First-principles data

Compound  Space group  Case  measured  Method  Atomic volume [A^3/atom]
HfZr3O8  P-4m2  +3% biaxial strain in the (001) plane  -  GGA-PBE  12.0
Li3Bi  Fm-3m  at 2 GPa  -  GGA-PBE  17.9
half-Heusler MgCuSb  -  +1.5% biaxial strain in the (001) plane  unstrained MgCuSb (F-43m): volume = 19.55 Å³/atom (diffraction)  GGA-PBE  20.6
MoIrSi  F-43m  -  -  MACE-MPA-0 (machine-learned potential)  16.8
double perovskite Cs2InSbBr6  -  -1% biaxial strain in the (111) plane  -  GGA-PBEsol  37.8
hcp Mo  -  -  Mo (Im-3m): volume = 15.58 Å³/atom (diffraction)  MACE-MPA-0 (machine-learned potential)  16.2
BaFe2ZrO6  P4/mmm  -  -  rigid-ion Morse (force field)  11.5
PbSnSSe  Pmm2  -  -  GGA-PBE  28.2
KCrF3  Pm-3m  at 4 GPa  KCrF3 (I4/mcm) at ambient pressure: volume = 14.69 Å³/atom (diffraction)  SevenNet-0 (machine-learned potential)  14.1
Cu2HgSnS4  I-4  -  -  GGA-PBE  22.0
NaAgClBr  R3m  +0.75% biaxial strain in the (0001) plane  -  PET-OMat-S (machine-learned potential)  24.6
GeTe2O6  P2_1/c  -  volume = 14.81 Å³/atom (293 K, diffraction)  r²SCAN  15.3
Ba5Cl2Br8  P4/n  -  -  GGA-PBEsol  33.8
CuGaS2  R3m  -  CuGaS2 (I-42d): volume = 18.75 Å³/atom (diffraction)  GGA-PBE  17.9
fcc Co  -  -  volume = 11.13 Å³/atom (291 K, diffraction)  GGA-PBEsol  10.5
RbHgMnF6  Imma  -  -  PBE+U  16.8